DFT results

| formula | space group | system | method | remark | result | experiment |
|---|---|---|---|---|---|---|
| BaPSe3 | P21/c | uniaxial strain ∥ [001]: -0.8% | PET-OMat-S (machine-learned potential) | - | total energy per atom referenced to zero strain 0.201 meV/atom; uniaxial stress (+ tensile, − compressive) -0.267 GPa | - |
| stannite Cu2CdSiTe4 | I-42m | at 2 GPa | SevenNet-0+D3(BJ) (machine-learned potential) | doubtful: it relaxed to a cell whose proportions differ from the given one's by over 8% | lowest ω_opt(Γ) (< 0 if imaginary) 23.72 cm⁻¹ | - |
| PbHfO2S | P4/mmm | at 6 GPa | GGA-PBE | - | lattice parameter a 4.081 Å; lattice parameter c 5.066 Å; density ρ 8.849 g/cm³; mean distance to the closest neighbouring atom 2.308 Å; shortest S–neighbor distance in the first coordination shell 2.533 Å; maximum first-shell bond length around sulfur 2.886 Å | - |
| CdZnSSe | Pmc21 | uniaxial strain ∥ [010]: -1.2% | MACE-MPA-0 (machine-learned potential) | - | average volume per atom 24.8 Å^3/atom | - |
| Ga2BAs3 | Imm2 | - | GGA-PBE | - | calculated minimum direct energy gap 0.582 eV | - |
| YSc2BN4 | I4/mmm | - | PET-OMAD-S (machine-learned potential) | without LO-TO splitting | highest Γ-point phonon frequency 877 cm⁻¹ | - |
| Ga3SbAs2 | P3m1 | - | SevenNet-0 (machine-learned potential) | - | elastic stiffness c44 15.38 GPa; VRH Poisson's ratio 0.324; calculated Vickers hardness (empirical relation) 2.823 GPa; longitudinal wave velocity of the polycrystalline aggregate 3.721 km/s; polycrystalline shear wave velocity 1.899 km/s; Θ_D (elastic) 214.8 K | - |
| CrTaSe4 | - | 2D form | GGA-PBEsol | - | electron work function 5.04 eV | - |
| AlIn5P6 | Cm | - | HSE06@PBE | - | calculated minimum direct energy gap 1.491 eV | - |
| 1T-HfS2 | P-3m1 | -2% uniaxial strain along [1-100] | PBE+D3(BJ) | - | average volume per atom 21.4 Å^3/atom | - |
| SnPbSi2Ge4 | Fmm2 | -4.5% biaxial strain parallel to (001), zero out-of-plane strain | rSCAN | - | electronic DOS in a window of about ±0.2 eV centered on the Fermi energy 0.024 states/eV per atom | - |
| ZnSiN2 | P3m1 | - | PET-MAD-S 1.6+D3(BJ) (machine-learned potential) | - | formation energy per atom -0.73 eV per atom | - |
| Mo4AlSe8 | F-43m | - | MACE-MPA-0 (machine-learned potential) | - | longitudinal wave velocity of the polycrystalline aggregate 4.530 km/s; polycrystalline shear wave velocity 2.387 km/s; Θ_D (elastic) 288.8 K | - |
| CuAl7 | C2/m | -3.6% biaxial strain parallel to (001), zero out-of-plane strain | LDA | - | electronic DOS in a window of about ±0.2 eV centered on the Fermi energy 0.351 states/eV per atom | - |
| WMoO6 | Cmm2 | uniaxial strain ∥ [100]: +1% | vdW-DF-C09 | doubtful | m_h* (harmonic average over directions) 1.805 m0 | - |
| Sr2CoTeO6 | I4/m | - | GGA-PBEsol | - | formation energy per atom -1.95 eV per atom | - |
| Ag6MgO4 | P63mc | - | GGA-PBE | - | formation energy per atom -0.34 eV per atom | - |
| YSc2InN4 | I4/mmm | uniaxial strain ∥ [100]: +0.75% | GGA-PBE | - | calculated minimum direct energy gap 0.663 eV | - |
| Ge4S7Se | R3m | - | PET-MAD-S 1.6 (machine-learned potential) | - | elastic stiffness c44 27.49 GPa; VRH Poisson's ratio 0.269; longitudinal wave velocity of the polycrystalline aggregate 4.916 km/s; polycrystalline shear wave velocity 2.765 km/s; Θ_D (elastic) 338.0 K | - |
| HfSe2 | P63/mmc | - | r²SCAN | doubtful: it includes the strain energy of another functional's geometry | energy difference ΔE with respect to the octahedral 1T phase 203.7 meV/atom | - |
| In3Al2BN6 | P31m | uniaxial strain ∥ [0001]: -0.5% | GGA-PBE | without LO-TO splitting | highest Γ-point phonon frequency 905 cm⁻¹ | - |
| Ti3MoS8 | P-6m2 | - | r²SCAN | doubtful | electronic DOS in a window of about ±0.4 eV centered on the Fermi energy 0.192 states/eV per atom | - |
| Fe5Co4Ni | P4/mmm | - | r²SCAN | - | electronic DOS in a window of about ±0.2 eV centered on the Fermi energy 0.621 states/eV per atom; degree of spin polarisation around E_F -58.68 %; largest local spin magnetic moment μ_spin 3.061 Bohr magnetons | - |
| AsGaAl2N4 | Pm | - | GGA-PBEsol | - | lattice parameter a 5.431 Å; b-axis length 3.113 Å; lattice parameter c 5.472 Å; density ρ 4.596 g/cm³; mean distance to the closest neighbouring atom 1.911 Å; conventional-cell β 96.03 degrees | - |
| Ba2SrV6O18 | C222 | - | r²SCAN | - | total magnetic moment per atom 0.00 μB/atom | - |
| W2Se3Te | P-3m1 | P-3m1 chemical order, 24% hetero-pairs | LDA | doubtful: it includes the strain energy of another functional's geometry | formation energy per atom -0.46 eV per atom | - |
| In4Se3S | Cm | (100)-plane biaxial strain: +3% | PET-MAD-S 1.6+D3(BJ) (machine-learned potential) | - | total energy per atom referenced to zero strain 13.54 meV/atom; average in-plane stress (σ_xx + σ_yy)/2 (tensile > 0) 2.330 GPa | - |
| β-PbO2 | P42/mnm | -3% uniaxial strain along [001] | GGA-PBE | without LO-TO splitting | highest Γ-point phonon frequency 585 cm⁻¹ | unstrained PbO2 (P42/mnm): highest zone-centre phonon = 653 cm⁻¹ (Raman) |
| Ga5AlN6 | R3 | (0001)-plane biaxial strain: -0.8% | HSE06@PBE | - | calculated bandgap 3.62 eV | - |
| InGa3As4 | Cm | (100)-plane biaxial strain: +1.6% | PBE+D3(BJ) | - | total energy per atom referenced to zero strain 5.443 meV/atom; average in-plane stress (σ_xx + σ_yy)/2 (tensile > 0) 2.121 GPa | - |
| B2AsSb | P3m1 | -2.4% biaxial strain in the (0001) plane | GGA-PBEsol | without LO-TO splitting | highest Γ-point phonon frequency 695 cm⁻¹ | - |
| PbF4 | I4/mmm | at 4 GPa | PBE+D3(BJ) | without LO-TO splitting | highest Γ-point phonon frequency 592 cm⁻¹ | - |